DFT results

* Pr2Zn17 (space group R-3m): DFT-PBE V/N 17 Å3/atom; vs experimental value: volume = 16.58 Å³/atom (diffraction)